Ti5C3P2 (R-3m), neutral C vacancy (site 1 of 2), 40-atom cell
functional: HSE12
density of states within about 0.4 eV of the Fermi energy: 0.284 states/eV per atom

Pb7S5Se2 (P-1, no. 2)
functional: HSE06
atomic volume: 27.4 Å³/atom

CuThKS3 (Cmcm, no. 63), neutral vacancy on the Cu sublattice, 36-atom simulation cell
functional: DSH
remark: doubtful: a hybrid seldom loses a moment, so this one has probably kept a false state from its start
calculated maximum gap around the Fermi energy: 3.374 eV
calculated energy gap between occupied and unoccupied states: 0.000 eV
total spin moment m_s of the cell: 0.000 μ_B
maximum site-projected spin moment: 0.001 μ_B
lab value: undoped CuThKS3 (Cmcm): band gap 2.95 eV (optical measurement)

In3Ga2Sb5 (I-4m2), (100) surface, 9.0 Å film
functional: r2SCAN
E_vac − E_VBM: 4.71 eV

arsenic trioxide, neutral vacancy on the O sublattice (site 1 of 3) in a sheet, 20-atom simulation cell
functional: BLYP
electron affinity: 2.25 eV

Na5HCl4 (I4/mmm, no. 139), (100) surface plane, 7.8 Å slab
functional: WC
E_vac − E_VBM: 4.97 eV

V4Rh4Co (I4/mmm), (001) surface, 7.3 Å film
functional: r2SCAN+rVV10
E_vac − E_F: 4.57 eV

Ca2Zn4InGa3 (C222), Sn substituting for Zn (site 1 of 3), 1 in 12
functional: optB88-vdW
remark: doubtful: it includes the strain energy of another functional's geometry
substitution energy E_sub: 0.35 eV